Computed values

Task: estimate the HSE06@PBE result for hexagonal cadmium selenide (10-10) (film thickness 3.8 Å).
Answer: calculated Eg (direct) 2.472 eV
Experiment gives bulk CdSe (P63mc) a band gap of 1.7 eV (300 K).

Q: What does PBE0@PBE give for trigonal CdZnSSe (11-20) (P3m1, trigonal) (film thickness 6.2 Å)?
A: The calculated Eg (direct) is 3.679 eV.
In experiments on Cd0.5Zn0.5S0.5Se0.5 (wurtzite, P63mc), the band gap is 2.45 eV (film, 300 K, optical transmission).

Q: What does PBEsol0 give for a free-standing 2D crystal of trigonal GeSSe (P3m1, trigonal) (3L) (remark: doubtful: the step to a band edge, which was taken from another method's bands, may not hold here)?
A: The calculated Eg (direct) is 1.545 eV.

Q: What does HSE06@PBE give for the (11-20) surface of Mg2AsI (R3m) (6.7 Å film)?
A: The calculated Eg (direct) is 2.046 eV.

Q: What does HSEsol give for theta-Al2O3 (C2/m)?
A: The calculated Eg (direct) is 6.667 eV.
When Al2O3 (α (sapphire), R-3c) is measured, the band gap is 8.8 eV.

Q: What does PBEsol+D3 give for monoclinic ordered GaSe0.75S0.25 (Cm, monoclinic)?
A: The calculated Eg (direct) is 1.052 eV.

Task: estimate the DFT (PBE) result for tetragonal BaTeS2 (100) (P-42_1m, tetragonal) (film thickness 3.6 Å).
Answer: calculated Eg (direct) 0.928 eV

Q: What does DFT (PBE) give for the (11-20) surface of ScTe2Sb3Se (R3m) (8.3 Å film) (remark: doubtful: the gap is so narrow that the bands may be crossed or inverted)?
A: The calculated Eg (direct) is 0.242 eV.